r2SCAN+U predicts that brannerite-type V<sub>2</sub>MgO<sub>6</sub> has a cell volume per atom of 11 Å³/atom. In the lab, it shows a volume of 11.28 Å³/atom (diffraction).
DFT (r2SCAN) gives BaCs<sub>6</sub>Cl<sub>8</sub> (Fm-3m) a cell volume per atom of 46 Å³/atom.
hybrid DFT (HSE06) predicts that Tb2CTe (P63/mmc) has a cell volume per atom of 23 Å³/atom.
r2SCAN+rVV10 gives MgCd3S4 (Pmn21) a cell volume per atom of 24 Å³/atom.
DFT (r2SCAN) predicts that Hf4CuN2 (Cmcm) has a cell volume per atom of 15 Å³/atom.
DFT (r2SCAN) gives BiTlTi<sub>6</sub> (Amm2) a cell volume per atom of 19 Å³/atom.
r2SCAN+U predicts that V<sub>3</sub>NiO<sub>8</sub> (P1) has a cell volume per atom of 11 Å³/atom.
DFT (r2SCAN) predicts that Pt<sub>5</sub>La (P6/mmm) has a cell volume per atom of 19 Å³/atom. Experiment gives it a volume of 18.42 Å³/atom (diffraction).